Simulation summary

formula & symmetry & observed & method & result \\
\hline
Sc4Co2IrCu & R-3m & - & r²SCAN & largest spin moment within a sphere 1.45 μB \\
La3CoSb & Pnma & - & r2SCAN+rVV10 & largest spin moment within a sphere 0.27 μB \\
CuCo3(PO4)4 & Pm & - & r2SCAN+U & largest spin moment within a sphere 3.01 μB \\
Cu2NiGeSe4 & C2 & - & r²SCAN & largest spin moment within a sphere 1.18 μB \\
CaFePdGe2 & I-4m2 & - & r²SCAN & largest spin moment within a sphere 2.85 μB \\
Ti2MnNi2Al5 & P4/mbm & - & r²SCAN & largest spin moment within a sphere 3.44 μB; mean spin splitting in the top 1 eV of filled states 0.022 eV; mean spin splitting in the bottom 1 eV of empty states 0.023 eV; largest spin polarisation of a current 0.0 %; best other order less best altermagnet 2.4 meV per magnetic atom \\
Mo2Ni3Si & P63/mmc & - & r²SCAN & largest spin moment within a sphere 0.43 μB \\
K2MoOCl5 & Pnma & - & r2SCAN+U+rVV10 & largest spin moment within a sphere 0.42 μB; best other order less best altermagnet -1.4 meV per magnetic atom \\
Sc3Zr3In & P63/m & - & r²SCAN & largest spin moment within a sphere 0.27 μB \\
Pb2CoTeO6 & P-1 & Pb2CoTeO6 (P21/c): ordered moment 2.43 μB (for Co, at 5 K, by neutron diffraction, on a powder) & r2SCAN+U & largest spin moment within a sphere 2.62 μB \\
tapiolite-(Mn) (MnTa2O6) & - & - & r2SCAN+U & largest spin moment within a sphere 4.20 μB; best other order less best altermagnet -4.5 meV per magnetic atom \\
CaMnF6 & C2/m & - & r2SCAN+U & largest spin moment within a sphere 2.49 μB \\
MnGe2F6 & P21/c & - & r2SCAN+U & largest spin moment within a sphere 4.28 μB; mean spin splitting in the top 1 eV of filled states 0.048 eV; mean spin splitting in the bottom 1 eV of empty states 0.032 eV; best other order less best altermagnet 0.3 meV per magnetic atom \\
ScHf2Fe4Ge4 & Immm & - & r²SCAN & largest spin moment within a sphere 2.37 μB; best other order less best altermagnet -5.0 meV per magnetic atom \\
Cr2IrC & P63/mmc & - & r²SCAN & largest spin moment within a sphere 1.48 μB; best other order less best altermagnet -100 meV per magnetic atom \\
MgMn2FeC & P4/mmm & - & r²SCAN & largest spin moment within a sphere 3.00 μB \\